We ran optB88-vdW on Rh2PtAl3 (space group P4/mmm) and found that its volume is 14.2 Å³/atom. We ran DFT-LDA on Zn4SSe2Te (space group P3m1) and found that its volume is 22.0 Å³/atom. We ran DFT (PBEsol) on Na2NbO3F (space group I4mm) and found that its volume is 13.3 Å³/atom. When MnAuF6 (space group R-3) is calculated with CHGNet 0.3.0 (machine-learned potential), the volume is 14.2 Å³/atom. When CdZn5S4Se2 (space group P3m1) is calculated with PET-OMat-S (machine-learned potential), the volume is 22.3 Å³/atom. When Pb2TeBr2 (space group R-3m) is calculated with SCAN+rVV10, the volume is 34.6 Å³/atom. When In3AlP3As (space group R3m) is calculated with SOGGA, the volume is 24.5 Å³/atom. We ran HSE06 hybrid DFT on TiVGe (space group P4/nmm) and found that its volume is 14.8 Å³/atom. We ran r2SCAN+rVV10 on W3MoSe2Te6 (space group P3m1) and found that its volume is 24.3 Å³/atom. We ran OFR2 on AgY2ScC (space group P4/mmm) and found that its volume is 21.2 Å³/atom. We ran r2SCAN meta-GGA on Si7C (space group P-4m2) (at 5 gigapascals) and found that its volume is 16.7 Å³/atom. When SrInAgSe3 (space group Cmcm) is calculated with r2SCAN meta-GGA, the volume is 25.0 Å³/atom. When ZnSnF6 (space group Fm-3m) is calculated with PET-MAD-S 1.6 (machine-learned potential), the volume is 15.7 Å³/atom. Experimentally, ZnSnF6 (R-3) has a volume of 13.55 Å³/atom (diffraction). We ran HSE06 hybrid DFT on Cs2Li4AsSb (space group Pmm2) and found that its volume is 29.4 Å³/atom. We ran r2SCAN meta-GGA on γ-Ge3N4 (+1% [001] uniaxial strain) and found that its volume is 9.9 Å³/atom. We ran DFT (PBEsol) on MgLaSn (space group I4/mmm) and found that its volume is 27.9 Å³/atom. We ran HSE06 hybrid DFT on OsRuFe2P8 (space group C2/m) and found that its volume is 13.4 Å³/atom. When YIn2Ga2N5 (space group Imm2) is calculated with r2SCAN meta-GGA, the volume is 14.3 Å³/atom. When ε-Au3In (+1.5% (001) biaxial strain) is calculated with HSE06 hybrid DFT, the volume is 18.6 Å³/atom. As measured, unstrained Au3In (Pmmn) has a volume of 17.98 Å³/atom (diffraction). When Sc2Cd (space group Cmcm) is calculated with SOGGA, the volume is 21.8 Å³/atom. When TeO2 (space group Fdd2) (at 10 gigapascals) is calculated with rMS-RPBEl, the volume is 13.7 Å³/atom. In the lab, TeO2 (P41212) at ambient pressure shows a volume of 14.70 Å³/atom (diffraction). We ran HSE12s on scheelite-type LuVO4 (space group I41/a) (at 5 GPa) and found that its volume is 10.9 Å³/atom. As measured, LuVO4 (I41/amd) at ambient pressure has a volume of 12.80 Å³/atom (298 K, diffraction). We ran r2SCAN meta-GGA on ZnPbAs2 (space group R3m) and found that its volume is 26.6 Å³/atom. When V2GaC (space group R-3m) is calculated with r2SCAN meta-GGA, the volume is 11.9 Å³/atom. When Sr2ZnPbS4 (space group P2/m) is calculated with PET-OMAD-S (machine-learned potential), the volume is 23.9 Å³/atom. We ran HSE06 hybrid DFT on Hf2PdAg (space group Fm-3m) and found that its volume is 19.0 Å³/atom. We ran r2SCAN meta-GGA on Sb3GaN4 (space group P3m1) and found that its volume is 15.5 Å³/atom. When GaAl3N4 (space group C2/m) (-2% (001) biaxial strain) is calculated with OFR2, the volume is 8.3 Å³/atom. We ran DFT-LDA on cubic antiperovskite Ba3SnO and found that its volume is 30.7 Å³/atom. Experiment gives it a volume of 32.34 Å³/atom (diffraction). When Be2Br3I (space group Cm) is calculated with HSE06+D3, the volume is 31.2 Å³/atom. When SrScAl2 (space group Amm2) is calculated with DFT (PBEsol), the volume is 24.6 Å³/atom. We ran r2SCAN meta-GGA on YNbN2 (space group P6_3/mmc) (+3% (0001) biaxial strain) and found that its volume is 12.7 Å³/atom.